DFT results

## chalcopyrite CuGaSe<sub>2</sub>
revTPSS results
longitudinal sound speed: 4.34 km s⁻¹
transverse sound velocity: 2.25 km s⁻¹
Debye temperature: 265 K
lab value: Debye temperature = 275 K (chalcopyrite)

## zincblende BP
revPBE+D3 results
longitudinal sound speed: 11.5 km s⁻¹
transverse sound velocity: 7.49 km s⁻¹
Debye temperature: 1086 K
lab value: Debye temperature = 985 K

## yttrium gallium garnet (Y<sub>3</sub>Ga<sub>5</sub>O<sub>12</sub>)
vdW-DF3-opt2 results
longitudinal sound speed: 6.94 km s⁻¹
transverse sound velocity: 3.82 km s⁻¹
Debye temperature: 558 K
lab value: Debye temperature = 585 K (garnet, from elastic constants)

## palladosilicide (Pd<sub>2</sub>Si)
BEEF-vdW results
longitudinal sound speed: 5.02 km s⁻¹
transverse sound velocity: 2.29 km s⁻¹
Debye temperature: 305 K
lab value: Debye temperature = 337 K (calorimetric, low-temperature specific heat)

## monoclinic CrP<sub>4</sub> (C2/c)
rVV10 results
longitudinal sound speed: 7.29 km s⁻¹
transverse sound velocity: 4.58 km s⁻¹
Debye temperature: 580 K

## orthorhombic CsSCN (Pnma)
LDA results
longitudinal sound speed: 2.83 km s⁻¹
transverse sound velocity: 1.31 km s⁻¹
Debye temperature: 146 K
lab value: Debye temperature = 132 K (from elastic constants, from room-temperature ultrasonic elastic constants)

## vulcanite CuTe
vdW-DF3-opt2 results
longitudinal sound speed: 2.81 km s⁻¹
transverse sound velocity: 1.59 km s⁻¹
Debye temperature: 183 K

## cubic LaIn<sub>3</sub> (Pm-3m)
GGA-PBE results
longitudinal sound speed: 3.44 km s⁻¹
transverse sound velocity: 1.92 km s⁻¹
Debye temperature: 211 K
lab value: Debye temperature = 168.5 K (calorimetric, from lattice specific heat above 20 K)